Calculated properties

According to r2SCAN, Zr₂CuH₂ (zirconium copper hydride) (I4/mmm, #139) (in the Zr₂PdH₂ lattice) has a mean nearest-neighbour (NN) spacing of 2.271 Å and a mean distance between the copper site and the 20 closest atoms of 3.191 Å. At the DD-r²SCANH level, In₂GaP₃ (indium gallium phosphide) (I-4m2, #119) (-2.25% biaxial strain parallel to (001)) shows a calculated E_g^dir of 1.721 eV. At the PBEsol+D3(BJ) level, lithium metagermanate (Cmc2₁, #36) shows a calculated E_g^dir of 3.855 eV. Experimentally, it has an optical gap of 6.0 eV. According to TPSS, Pd₂InHf intermetallic (P4/mmm, #123) has an E_form of -0.6 eV per atom.